Calculated properties

ZnSnN2 in R3m, +1% biaxial strain in the (0001) plane / r2SCAN / calculated band gap 0.00 eV
Zn2SSe in P3m1, -0.5% uniaxial strain along [0001] / HSE06@PBE / calculated band gap 2.53 eV
GaP / PBE0 / calculated band gap 2.98 eV; vs experiment: band gap = 2.25 eV (p-type)
KMgAs in P63mc / PBE / calculated band gap 0.39 eV
tetragonal MgCaO<sub>2</sub> in P4/mmm, tetragonal / PBEsol / calculated band gap 3.05 eV
rhombohedral Ga<sub>2</sub>TeSe in R3m, rhombohedral / PBE+D2 / calculated band gap 0.28 eV; vs experiment: GaTe0.5Se0.5 (alloy, monoclinic, C2/m): band gap = 1.8 eV (nanostructure, photoluminescence)
cubic Ni<sub>4</sub>Lu<sub>3</sub>YSb<sub>4</sub> in P-43m, cubic, under an applied pressure of 12 GPa / PBEsol / calculated band gap 0.29 eV
ScAl2N3 in P3m1, -1% biaxial strain in the (0001) plane / PBE0 / calculated band gap 4.95 eV
monoclinic SiO<sub>2</sub> in Cc, monoclinic, uniaxial strain ∥ [010]: +3% / HSE06 / calculated band gap 7.22 eV; vs experiment: unstrained SiO2 (amorphous, fused silica): band gap = 9.0 eV (298 K)
MoPtSe<sub>3</sub>Te, 2D form / HSE06@PBE / calculated band gap 0.76 eV
Ga3AlAs4 in I-42m, +0.5% biaxial strain in the (100) plane / HSE06@PBE / calculated band gap 1.51 eV; vs experiment: Ga0.75Al0.25As (alloy, F-43m): band gap = 1.81 eV (film, 300 K, direct, reflectivity)
rutile RuO<sub>2</sub>, biaxially strained by +2.4% in the (001) plane, cell otherwise fixed / r2SCAN / calculated band gap 0.00 eV; vs experiment: unstrained RuO2 (P42/mnm): band gap = 0 eV (a metal, no gap)